Computed values

With HSE12s, we obtain for a Zr2WVC4(11-20) slab in R3m, no. 160 (4.7 Å film) a density of states within about 0.2 eV of the Fermi energy of 0.332 states/eV per atom.
With hybrid DFT (HSE06), we obtain for P incorporated on the O sublattice (PO) (next to 3 Nb) in R-Nb2O5 (1 in 30) a calculated largest Eg near the Fermi energy of 2.192 eV, a calculated HOMO-LUMO gap of 2.192 eV, a total magnetic moment per cell of 1 μ_B and a maximum spin magnetic moment on a single atom of 0.519 μ_B. Measurements on Nb2O5 (phase not stated) find a band gap of 3.4 eV (n-type).
With PBEsol+SOC, we obtain for a UIrSi3(100) slab in I4mm, no. 107 (4.1 Å film) a magnetic moment per atom of 0.3 Bohr magnetons per atom.
With DFT (PBEsol), we obtain for a neutral missing Pd atom (VPd) (next to 6 Pd and 6 Pt) in Pt4Pd3 in Immm, no. 71 (35-atom cell, Pd-rich) an E_f of 1.4 eV.
Calculations on BaAsF in Cmcm, no. 63 with optB88-vdW (remark: doubtful: it includes the strain energy of another functional's geometry) yield a formation energy per atom of -2.5 eV/atom.
Calculations on In2Ga2BAs5 in Cm, no. 8 with DFT (r2SCAN) yield a cell volume per atom of 23 A^3/atom.
Calculations on an ordered Cd0.8Zn0.2Se0.4Te0.6(010) slab in Imm2, no. 44 (6.6 Å film) with optB88-vdW yield a CBM depth below vacuum of 4.1 eV.
Calculations on CaPt2GeSi in P4/nmm with rev-vdW-DF2 yield a density of states within about 0.2 eV of the Fermi energy of 0.455 states/eV per atom.
Calculations on a neutral Hg-on-Ag antisite (HgAg) (site 1 of 2) in Ag2HgI4 in I-4, no. 82 (35-atom cell) with DFT (r2SCAN) yield an average outward relaxation of the first-neighbor shell around the defect of 0.256 Å and a max. displacement of host atoms of 0.257 Å.
Calculations on Ta substituting for Hf (site 1 of 2) in BaSr2Hf3O9 in P4/mmm (1 in 6) with r²SCAN+D3(BJ) yield a calculated largest Eg near the Fermi energy of 3.540 eV and a calculated HOMO-LUMO gap of 0.000 eV.
With DFT (r2SCAN), we obtain for NbWMo2 in Fm-3m a density of states within about 0.4 eV of the Fermi energy of 0.462 states/eV per atom.
With r²SCAN+rVV10, we obtain for a Co2PdSi2(100) slab in P4/mbm, no. 127 (6.6 Å film) a density of states within about 0.2 eV of the Fermi energy of 0.525 states/eV per atom, a spin polarisation near the Fermi level of -0.69 % and a maximum spin magnetic moment on a single atom of 1.529 μ_B.
Calculations on a Sc5Co4Pd(110) slab in P4/mmm, no. 123 (8.7 Å film) with EV93 yield a calculated band gap Eg of 0.0 eV.
With SevenNet-0 (machine-learned potential), we obtain for a neutral missing Pd atom (VPd) (9-fold site) in Ca3Pd4Bi2 in C2/m, no. 12 (36-atom cell, from the pure elements) an E_f of 0.5 eV.
Calculations on CrPtPdNi in F222 with DFT (PBEsol) yield a cell length a of 5.338 Å, a cell parameter along the b axis of 5.343 Å and a unit cell dimension c of 7.334 Å.
Calculations on Ir substituting for Ru in Ru2FeAl in R-3m (1 in 16) with MS-B86bl yield a density of states within about 0.4 eV of the Fermi energy of 0.586 states/eV per atom, a spin polarisation near the Fermi level of -1.21 %, a total magnetic moment per cell of 0.110 μ_B and a maximum spin magnetic moment on a single atom of 2.893 μ_B.
Calculations on Mg7CuO8 in P4/mmm, no. 123 with HISS yield a density of states within about 0.4 eV of the Fermi energy of 0.072 states/eV per atom.
With hybrid DFT (HSE06), we obtain for an ordered Sn0.25Si0.75(100) slab in Pmmn, no. 59 (12.1 Å film, hydrogen-capped) a calculated band gap Eg of 1.6 eV.
With DFT-LDA, we obtain for Pb4O7Br in Imm2, no. 44 (close pair) (remark: doubtful: it includes the strain energy of another functional's geometry) a defect–defect interaction energy (negative if attractive) of 0.983 eV.
Calculations on a Ti6CN2(001) slab in P42/mnm, no. 136 (18.2 Å film) with mBEEF yield a work function Φ of 3.0 eV.
With HISS, we obtain for Hf2Ti2C3N in R-3m a density of states within about 0.2 eV of the Fermi energy of 0.157 states/eV per atom.
With OFR2, we obtain for BeZn4Te5 in I-4, no. 82 (remark: doubtful: it includes the strain energy of another functional's geometry) a formation energy per atom of -0.5 eV/atom.
Calculations on a neutral F interstitial in Nb2AsP in Pc (32-atom cell, from the pure elements) with SG4 (remark: doubtful: it includes the strain energy of another functional's geometry) yield an E_f of -0.9 eV.
With r²SCAN+rVV10, we obtain for a neutral missing Ge atom (VGe) (next to 4 Sn) in ordered Sn0.5Ge0.5 in P-4m2, no. 115 (32-atom cell) a density of states within about 0.4 eV of the Fermi energy of 0.208 states/eV per atom.
Calculations on Pd incorporated on the Au sublattice (Pd_Au) in V5Au in Cmmm, no. 65 (1 in 4) with DFT (PBEsol) yield a density of states within about 0.4 eV of the Fermi energy of 1.021 states/eV per atom.
With DFT (PBEsol), we obtain for Na incorporated on the Ca sublattice (NaCa) in Ca2PtZn3Ga4 in P-4m2, no. 115 (1 in 8) a density of states within about 0.4 eV of the Fermi energy of 0.392 states/eV per atom.
Calculations on a (010) film of Sc3Ta2NbC6 (about 14 Å thick ({11-20} on the underlying hexagonal axes), with Zr for the outermost Sc) with DFT (r2SCAN) yield a density of states within about 0.2 eV of the Fermi energy of 0.252 states/eV per atom.
With r²SCAN+D3(BJ), we obtain for V2Pt2SSe7 in Pm a cell length a of 5.910 Å, a cell parameter along the b axis of 3.574 Å and a unit cell dimension c of 11.91 Å.
Calculations on Cd3Ga in Cmcm, no. 63 with vdW-DF3-opt1 yield a density of states within about 0.4 eV of the Fermi energy of 0.350 states/eV per atom.
With HISS, we obtain for the (001) surface of Ba3GeO in Pnma (14.9 Å film) a calculated band gap Eg of 0.4 eV. Measurements on bulk Ba3GeO (orthorhombic inverse perovskite, Pnma) find a band gap of 0.58 eV (ceramic, 300 K, diffuse reflectance).
With r²SCAN+D3(BJ), we obtain for a neutral missing Sn atom (Va_Sn) (site 3 of 4) in VSn4S5Se5 in P3m1, no. 156 (45-atom cell) (remark: doubtful: the cells may differ in a second way, such as a distortion that only some of them made, so their differences needn't come from the stated change) a maximum spin magnetic moment on a single atom of 1.670 μ_B.
With DFT (PBEsol), we obtain for Ag substituting for Zn in Gd2ZnO4 in C2/m (1 in 4) (remark: doubtful) a calculated largest Eg near the Fermi energy of 2.385 eV and a calculated HOMO-LUMO gap of 0.248 eV.